DFT results

NbW2TiO8 in Cmmm / PET-OMat-S (machine-learned potential) (remark: doubtful: it relaxed to a cell whose proportions differ from the given one's by over 8%) / volume: 12 Å³/atom
Ti2SiGe in Pmmm, -1% biaxial strain in the (001) plane / DFT (LDA) / volume: 14 Å³/atom
ordered Zn0.5Hg0.5S0.5Te0.25Se0.25 in #6, (001) plane strained biaxially by -0.5% / Stillinger-Weber (force field) / volume: 25 Å³/atom
cadmium(II) chloride (CdCl2) in #137 / revPBE+D3(BJ) / volume: 25 Å³/atom [experiment: CdCl2 (R-3m): volume 24.94 Å³/atom (diffraction)]
Y2ScAlO6 in #187 / DFT (PBE) / volume: 13 Å³/atom
Na2F in #164 / PBE+SOC / volume: 20 Å³/atom
TiVGeSi3 in #5, uniaxially strained by -0.8% along [001] / PET-MAD-S 1.6 (machine-learned potential) / volume: 14 Å³/atom
ordered Bi2Se0.75Te0.25 in #156 / DFT (LDA) / volume: 31 Å³/atom